Computed values

| Formula | Symmetry | System | Method | Remark | Calculated band gap [eV] | measured |
|---|---|---|---|---|---|---|
| Sc2Sb2Se3Te3 | Pm | at 4 GPa | v2-sregTM | - | 0.30 | - |
| BeCdSiO4 | I-4, no. 82 | fixed BeCdGeO4 cell | DFT-HSE06 | - | 4.40 | - |
| ordered La2In0.5Ga0.5N | P-6m2, no. 187 | fixed Sc4InGaN2 cell | PBEsol+SOC | - | 0.00 | - |
| BeCd4Te5 | I-4, no. 82 | - | DFT-r2SCAN | - | 1.57 | - |
| Ag3AuCd2O8 | P-1, no. 2 | - | GW (G0W0@HSE06) | - | 2.58 | - |
| Ta5CrMn6 | Immm, no. 71 | - | DFT-r2SCAN | - | 0.00 | - |
| W5MoN6 | P3m1 | +2% biaxial strain in the (0001) plane, other dimensions held | DFT-PBEsol | - | 0.00 | - |
| Zr2Ni2Cu | C2/c | - | HISS | - | 0.00 | - |
| CuInBr4 | I-4, no. 82 | - | DFT-r2SCAN | doubtful: two programs disagree under PBEsol | 1.46 | - |
| CuIn5 | P4/mmm | -3% biaxial strain in the (100) plane | DFT-HSE06 | - | 0.00 | - |
| NiCu4 | P42/m | at 12 GPa | DFT-HSE06 | - | 0.00 | Cu0.8Ni0.2 (alloy) at ambient pressure: band gap 0 eV (metallic, no gap) |
| 1T'-MoTe2 | - | at 1 gigapascals | DFT (LDA) | - | 0.00 | MoTe2 (P21/m): band gap 0.01 eV (film, 1 layer, Arrhenius fit of resistance near charge neutrality) |
| RuTe5 | Cmmm, no. 65 | - | vdW-DF3-opt2 | - | 0.00 | - |
| LiHfRhGe | F-43m, no. 216 | - | DD-r²SCANH | - | 2.07 | - |
| Sn2SSeTe2 | P1 | - | B3PW91 | - | 1.39 | - |
| Co2NiPd3 | P3m1, no. 156 | - | PBEsol+DMFT | - | 0.00 | - |
| URh2Ge2 | P4/nmm, no. 129 | - | PBEsol+SOC | not the ground state; doubtful | 0.00 | URh2Ge2 (phase not stated): band gap 0 eV (a metal, no gap) |
| GeSb4STe6 | P-3m1, no. 164 | - | DFT-HSE06 | - | 0.48 | - |
| Fe3Cd2B2 | Cmmm, no. 65 | - | DFT-PBEsol | - | 0.00 | - |
| Mn4Pt2ZnCu | C222, no. 21 | - | BEEF-vdW | - | 0.00 | - |
| PtTi | Pnma, no. 62 | - | DFT-PBEsol | - | 0.00 | - |
| CO2-III | Cmce | +1.5% biaxial strain in the (010) plane | DD-RSH-CAM | - | 12.46 | - |
| Li3AuCl4 | R3m, no. 160 | - | DFT-PBEsol | - | 1.60 | - |
| C8H6N2O2Se4 | P-1, no. 2 | +0.8% (100) biaxial strain | N12-SX | - | 1.33 | - |
| Ti2Ru5 | R-3m, no. 166 | - | DFT-HSE06 | - | 0.00 | - |
| SrPdBr6 | R-3m | - | PBEsol+DMFT | - | 0.74 | - |
| Zr2Ir | I4/mcm | - | vdW-DF2 | - | 0.00 | band gap 0 eV (a metal, no gap) |
| ordered Ga0.4Al0.6As0.2Sb0.8 | Cm, no. 8 | - | DFT-PBEsol | - | 0.39 | - |
| C10H6S2 | P-1, no. 2 | fixed C10H6Se2 cell | HSE06+D3 | - | 3.38 | - |
| SrCaSnPbTe4 | P2/m, no. 10 | +3% [010] uniaxial strain, lateral dimensions fixed | DFT-r2SCAN | - | 1.50 | - |
| Co2CuAl3 | P4/mmm, no. 123 | +1.5% (100) biaxial strain | DFT-HSE06 | - | 0.00 | - |
| YCuTe2 | P-3m1, no. 164 | - | DFT (LDA) | - | 0.16 | band gap 0.6 eV (low-temperature trigonal, ceramic) |